Calculated properties

PBEsol+D3 run on InAl₅P₂As₄ (Cm), same cell size and shape as InAl₅P₂Sb₄ finished: calculated band gap = 0.49 eV
DFT-r2SCAN run on Zr12AlGaO2 (R-3), +1.5% biaxial strain in the (0001) plane, other dimensions held finished: mean distance to the nearest neighbour = 2.392 Å, shortest distance from O to its first shell of neighbours = 2.288 Å, longest distance from O to its first shell of neighbours = 2.292 Å
DFT-HSE06 run on CoCu3Ni3 (Imm2) finished: density of states within about 0.2 eV of the Fermi level = 0.303 states/eV per atom, spin polarisation near the Fermi level = -33.53 %, largest spin moment on one atom = 2.195 μB
DFT-PBEsol run on Ca₄ZnPb₂ (R-3m), same cell size and shape as Ca₄HgPb₂ finished: mean distance to the nearest neighbour = 3.250 Å, mean distance from the Zn site to its 8 nearest neighbours = 3.261 Å
DFT-PBEsol run on SnPb₄S₃Se₂ (I4/mmm) (remark: without LO-TO splitting) finished: top optical phonon = 209 cm⁻¹
rev-vdW-DF2 run on Ga₇AlTeSe₇ (P3m1) finished: hole mass (harmonic mean over directions) = 0.277 m_e
HSEsol run on UPtGa₅ (P4/mmm) finished: calculated band gap = 0.00 eV [observed: band gap = 0 eV (a metal, no gap)]
DFT (LDA) run on Mg3Cu3Bi4 (P-43m) (remark: doubtful: it includes the strain energy of another functional's geometry) finished: energy of formation = 0.16 eV per atom
HSE06+D3 run on C3H12AlN (R3m), +2.4% biaxial strain in the (11-20) plane finished: volume = 9.5 Å³ per atom
vdW-DF-cx run on MnRhO₄ (P2₁) (remark: doubtful: it includes the strain energy of another functional's geometry) finished: energy of formation = -1.29 eV per atom
DFT-r2SCAN run on hexagonal LiO (P63/mmc), -4.5% biaxial strain in the (10-10) plane finished: calculated smallest direct gap = 2.985 eV [observed: unstrained LiO (P63/mmc): optical gap = 3.0 eV (powder, 295 K, UV/Vis diffuse reflectance)]
DFT-PBEsol run on PtPd₃Fe₄ (I4/mmm), (110)-layered antiferromagnetic order finished: net moment = 0.00 μB per atom
TM run on VSn₂S₄Se₂ (P-3m1) (remark: doubtful: it includes the strain energy of another functional's geometry) finished: energy of formation = -0.57 eV per atom
BEEF-vdW run on RbRhS₂ (R3m) finished: mean electron mass = 0.48 electron masses
DSH run on HgBrI (Cmc2₁), under 4 GPa pressure finished: calculated smallest direct gap = 2.252 eV [observed: HgBrI (alloy, Cmc21) at ambient pressure: band gap = 2.7 eV (approximate absorption edge from UV-vis diffuse reflectance)]
r2SCAN+D3(BJ) run on HfTe5 (Cmcm), +3% uniaxial strain along [001] finished: energy relative to the unstrained cell = 5.050 meV/atom, uniaxial stress, positive in tension = 1.741 GPa
optB86b-vdW run on OsCoSn4 (I422) finished: energy of formation = -0.04 eV per atom
DFT-r2SCAN run on Tl₂SnBr₆ (Fm-3m) finished: mean electron mass = 0.32 electron masses
DFT (LDA) run on Fe₇Al (I4/mmm) finished: elastic constant C13 = 193.8 GPa, elastic constant C33 = 305.1 GPa, elastic constant C44 = 164.9 GPa, largest spin moment on one atom = 2.189 μB, magnetocrystalline anisotropy (positive for an easy axis) = -0.010 meV/atom, magnetocrystalline anisotropy per volume (positive for an easy axis) = -0.158 MJ/m³
DFT-r2SCAN run on Au₂HgGeS₃Se (Cm) finished: hole mass (harmonic mean over directions) = 0.459 m_e
DFT-PBEsol run on Sn₅Ge₆C (P3m1) finished: volume = 25.8 Å³ per atom
DFT-r2SCAN run on Au₆InSn (P-6m2) finished: volume = 18.8 Å³ per atom
DFT (LDA) run on AuCl3 (P21/c) finished: mean electron mass = 1.71 electron masses
SevenNet-0 (machine-learned potential) run on SrIrAlO₆ (P-31c) finished: shear modulus (Hill average) = 29.90 GPa, Young's modulus (Hill average) = 79.88 GPa, elastic constant C11 = 155.6 GPa, elastic constant C12 = 86.31 GPa, elastic constant C13 = 56.77 GPa, elastic constant C33 = 80.91 GPa
PET-OMat-S (machine-learned potential) run on CuIn3 (Pm-3m) finished: energy of formation = 0.17 eV per atom
EAM (force field) run on Ti4Mg3 (I4/mmm) finished: shear modulus (Hill average) = 27.05 GPa, Young's modulus (Hill average) = 72.73 GPa, elastic constant C11 = 137.3 GPa, elastic constant C12 = 34.63 GPa, elastic constant C13 = 63.56 GPa, elastic constant C33 = 102.8 GPa
PBEsol+D3 run on SnGeTe₄, free-standing 2D crystal (remark: doubtful) finished: density of states within about 0.2 eV of the Fermi level = 0.583 states/eV per atom
DFT-r2SCAN run on CaYLi₂Sn₂ (P-3m1) finished: density = 4.315 g/cm³, mean distance to the nearest neighbour = 2.943 Å, lattice constant a = 4.769 Å, lattice constant c = 7.432 Å, mean distance from the Li site to its 3 nearest neighbours = 2.753 Å
DFT-r2SCAN run on CoZnAl₂ (Cmcm) finished: energy of formation = -0.20 eV per atom
DFT-HSE06 run on TaMnPd6 (P4/mmm), at 5 GPa finished: net moment = 0.59 μB per atom
r2SCAN+D3(BJ) run on LiYI₄ (C2/m) finished: energy of formation = -1.76 eV per atom
DFT-HSE06 run on BaSrAl4S8 (C222), -1% biaxial strain in the (100) plane finished: lattice constant a = 5.946 Å, lattice constant b = 10.67 Å, lattice constant c = 10.75 Å, density = 2.872 g/cm³, mean distance to the nearest neighbour = 2.379 Å, shortest distance from Sr to its first shell of neighbours = 3.112 Å